First-principles data

Calculations on monoclinic HfPtSe4 (P2/m) (under 8 GPa pressure) with optB88-vdW yield a volume per atom of 20.9 Å^3/atom. With HSE06@PBE, we obtain for tetragonal Ca6Cl6PSb (P4/mmm) (in the Ca6PAsCl6 lattice) a calculated smallest valence-to-conduction band gap at the same k-point of 2.660 eV. With r2SCAN, we obtain for SnGeSi2O8 (P321) (P321 order with 100% unlike pairs) (remark: doubtful: it includes the strain energy of another functional's geometry) an energy difference ΔE with respect to the P3 ordered configuration of -0.023 meV per atom. Calculations on orthorhombic AlInP2 (Ima2) with PET-OMat-S (machine-learned potential) yield an energy difference ΔE with respect to the P-4m2 ordered configuration of 7.912 meV per atom. Calculations on tetragonal NbO6SnSr2 (P4/mmm) with SevenNet-l3i5 (machine-learned potential) yield an incompressibility of 148 GPa. Calculations on an isolated sheet of stannic sulfide (+3% equibiaxial in-plane strain) with PBEsol yield a valence band maximum below the vacuum level of 6.95 eV. Calculations on Pb4SSeTe2 (C2/m) with PBEsol yield a density of 8.253 g/cm³, a nearest-neighbor distance averaged over all atoms of 3.049 Å, an a of 14.57 Å, a lattice constant b of 4.400 Å, a c of 7.619 Å and a cell angle beta (conventional cell) of 100.0 degrees. Calculations on tetragonal CdF2I2K2 (P4/mmm) with SevenNet-l3i5+D3(BJ) (machine-learned potential) yield a volume per atom of 30.2 Å^3/atom. Calculations on monoclinic Bi2F8InTl (Cm) (-0.5% uniaxial strain parallel to [100]) with PBE yield a maximum first-shell F–neighbour separation r_max of 2.480 Å and an avg. transverse strain εT of 0.142 %. Calculations on orthorhombic O8Ti2VZr (Cmm2) with revPBE yield a maximum local spin moment of 0.929 μB. Calculations on B1 carborundum with GFN1-xTB (tight binding) yield a longitudinal sound velocity vl (polycrystalline) of 11.90 km/s, an isotropic aggregate VS of 7.508 km/s and a θD from elastic constants of 1172 K. In the lab, SiC (3C, F-43m) shows a Debye temperature of 1200 K (quoted as acoustic-phonon Debye temperature, approximate). In the lab, SiC (phase not stated) shows a transverse speed of sound of 7.27 km/s (approximate). In the lab, SiC (α, P63mc) shows a longitudinal speed of sound of 12.06 km/s (ceramic, 1% voids, 3.177 g/cm3). With PBEsol, we obtain for Sr5Hg4Al (P4/mmm) (remark: doubtful) a c of 19.55 Å. With PET-OMat-S (machine-learned potential), we obtain for trigonal Ba2CrMnO6 (P-3m1) a volume per atom of 14.4 Å^3/atom. With HSE06@PBE, we obtain for orthorhombic disodium metasilicate (Cmc2_1) a calculated electronic band gap of 5.68 eV. With r2SCAN, we obtain for rhombohedral MgO2Zn (R-3m) (remark: doubtful: it includes the strain energy of another functional's geometry) an energy difference ΔE with respect to the Pmc21 phase of -0.28 meV per atom. With r2SCAN, we obtain for tetragonal BrClCsISn (P4/mmm) (ε = +2.4% along [100], all other strain components zero) a nearest-neighbor distance averaged over all atoms of 3.141 Å, a smallest first-neighbour distance of tin of 2.719 Å and a maximum first-shell Sn–neighbour separation r_max of 3.121 Å. Calculations on rhombohedral N2SnTi (R-3m) with LDA yield a minimum optical phonon frequency ω_min at the Γ point (imaginary modes negative) of -191.2 cm⁻¹. With WC, we obtain for LaScO3 (P3m1) an average electron effective mass of 1.01 m₀. With PBE+D3(BJ), we obtain for monoclinic PtS2Se2Zr (P2/m) a calculated smallest valence-to-conduction band gap at the same k-point of 0.585 eV. With SevenNet-l3i5 (machine-learned potential), we obtain for rhombohedral potassium bismuthate (R-3c) a heat of formation of -1.09 eV per atom. Calculations on CuAu-ordered GaAlN2 (P-4m2) (-2% uniaxial strain along [001]) with PBEsol yield a minimum optical phonon frequency ω_min at the Γ point (imaginary modes negative) of 256.4 cm⁻¹ and an average high-frequency dielectric constant of 5.199. Measurements on Al0.5Ga0.5N (alloy, P63mc) find an electronic permittivity of 4.4 (film, in the basal plane, infrared ellipsometry). Calculations on a sheet of V2S3Se with LDA yield a net spin moment of 0.12 μB/atom. Calculations on cubic tantalum(IV) telluride (Pa-3) with r2SCAN yield a density of states within about 0.4 eV of the Fermi energy of 1.107 states/eV per atom. Calculations on an isolated sheet of Hf3SSe7Sn with BLYP yield a valence band maximum below the vacuum level of 5.48 eV. Calculations on an isolated sheet of Se4SnZr (in the TiSnSe4 lattice) with PBEsol yield a nearest-neighbor distance averaged over all atoms of 2.664 Å, a vertical height h between the lowest and highest atoms of 3.300 Å and a mean bond length between the Zr site and its 6 nearest neighbours of 2.666 Å. Calculations on orthorhombic As2GaIn (Pmm2) with MACE-MPA-0 (machine-learned potential) yield an energy difference ΔE with respect to the Pmn21 ordered configuration of 3.414 meV per atom. Calculations on ZrHf2S4Se2 (P3m1) (+1% biaxial strain in the (0001) plane) with PBE+D3(BJ) yield a mh* (harmonic average over directions) of 0.316 m₀, a strain energy of 1.987 meV per atom and a mean in-plane stress σ∥ (positive = tensile) of 1.515 GPa. With PBE, we obtain for MgCdSTe (P3m1) (+2% biaxial strain in the (0001) plane) a lattice strain Δd/d0 of the (0001) planes of -1.611 %. Calculations on orthorhombic Cu3Ir (Cmmm) with r2SCAN (remark: doubtful: it includes the strain energy of another functional's geometry) yield a heat of formation of 0.13 eV per atom. With SevenNet-l3i5 (machine-learned potential), we obtain for cubic lithium chloride (F-43m) a ΔE relative to the B1 phase of -15.65 meV per atom. With RPBE+D3, we obtain for aluminium nitride an incompressibility of 198 GPa. In the lab, it shows a bulk modulus of 220 GPa (wurtzite). With r2SCAN, we obtain for tetragonal AlBiO6Ti2 (P4/mmm) a heat of formation of -2.25 eV per atom.